{"compound": "rhombohedral Bi2 Po1 Se2", "space_group": "R3m, rhombohedral", "method": "HISS", "computed bandgap energy [eV]": 0.72}
{"compound": "hcp Ni", "space_group": "P63/mmc", "expt.": "Ni (Fm-3m): band gap 0 eV (a metal, no gap)", "method": "DFT (PBEsol)", "computed bandgap energy [eV]": 0.00}
{"compound": "MgZnS2", "space_group": "Cm", "method": "HSEsol", "computed bandgap energy [eV]": 3.63}
{"compound": "orthorhombic Br1 Cr1 Se1", "space_group": "Pmmn, orthorhombic", "system": "sheet, 2 layers", "method": "HSE06 hybrid DFT", "computed bandgap energy [eV]": 1.11}
{"compound": "(110) cubic Eu1 Hg1 surface", "space_group": "Pm-3m, cubic", "system": "8.1 Å film", "method": "HISS", "computed bandgap energy [eV]": 0.00}
{"compound": "orthorhombic Cs2 Ni1 Po2", "space_group": "Immm, orthorhombic", "method": "HISS", "computed bandgap energy [eV]": 1.37}
{"compound": "monoclinic ordered HfS0.5Te1.5", "space_group": "C2/m, monoclinic", "method": "rVV10", "computed bandgap energy [eV]": 0.00}
{"compound": "monoclinic O6 Th1 Ti1 Zr1", "space_group": "Cm, monoclinic", "method": "r2SCAN meta-GGA", "computed bandgap energy [eV]": 3.69}
{"compound": "Zr8Si", "space_group": "I4/mmm", "system": "(001) surface, 8.4 Å film", "method": "r2SCAN meta-GGA", "computed bandgap energy [eV]": 0.00}
{"compound": "(110) tetragonal Pd2 Ta1 Zn1 surface", "space_group": "P4/mmm, tetragonal", "system": "4.0 Å film", "method": "HSE06 hybrid DFT", "computed bandgap energy [eV]": 0.00}
{"compound": "orthorhombic Au2 Mg3 Zn2", "space_group": "Cmmm, orthorhombic", "method": "DFT-LDA", "computed bandgap energy [eV]": 0.00}
{"compound": "TiTe2", "space_group": "P63mc", "system": "sheet, 1 layer", "expt.": "bulk TiTe2 (P-3m1): band gap 0 eV (metallic, no gap)", "method": "HSE12s+SOC", "computed bandgap energy [eV]": 0.00}
{"compound": "(110) tetragonal Cd2 O1 Se1 surface", "space_group": "I-42d, tetragonal", "system": "3.9 Å film", "method": "HSE06 hybrid DFT", "computed bandgap energy [eV]": 2.89}
{"compound": "(110) cubic Cr3 W1 surface", "space_group": "Fm-3m, cubic", "system": "8.2 Å film", "method": "HSE06 hybrid DFT", "computed bandgap energy [eV]": 0.00}
{"compound": "As1 Rh1 Ti1", "system": "(110) film, about 8 Å thick (on the ordered crystal's own axes), with Sb for the outermost As", "method": "HSE06 hybrid DFT", "computed bandgap energy [eV]": 0.43}
{"compound": "InSb2Te4", "space_group": "R-3m", "method": "HSE03", "computed bandgap energy [eV]": 0.00}
{"compound": "cubic Mg1 Sc4 Se8 Zn1", "space_group": "F-43m, cubic", "method": "HSE06 hybrid DFT", "computed bandgap energy [eV]": 1.47}
{"compound": "rhombohedral S6 Sn1 Ti1 Zr1", "space_group": "R3, rhombohedral", "system": "sheet, 2 layers", "method": "HISS", "remark": "doubtful: the cells may differ in a second way, such as a distortion that only some of them made, so their differences needn't come from the stated change", "computed bandgap energy [eV]": 1.70}
{"compound": "cubic Rh3 W1", "space_group": "Pm-3m, cubic", "method": "r2SCAN meta-GGA", "computed bandgap energy [eV]": 0.00}
{"compound": "(010) monoclinic Al7 Ga2 W2 surface", "space_group": "C2/m, monoclinic", "system": "4.1 Å film", "method": "HSE06 hybrid DFT", "computed bandgap energy [eV]": 0.00}
{"compound": "(001) cubic C1 Ga2 Nb3 surface", "space_group": "P4132, cubic", "system": "5.3 Å film", "method": "DFT (PBEsol)", "computed bandgap energy [eV]": 0.00}
{"compound": "Mg2SSe", "space_group": "Pmmn", "method": "HSE06@PBE", "computed bandgap energy [eV]": 2.90}
{"compound": "hexagonal Ca2 Rh1 Zn3", "space_group": "P63/mmc, hexagonal", "method": "HSE06 hybrid DFT", "computed bandgap energy [eV]": 0.00}
{"compound": "orthorhombic Ba1 Bi1 Li1 S1 Se2", "space_group": "Cmcm, orthorhombic", "method": "PBEsol+D3", "computed bandgap energy [eV]": 1.29}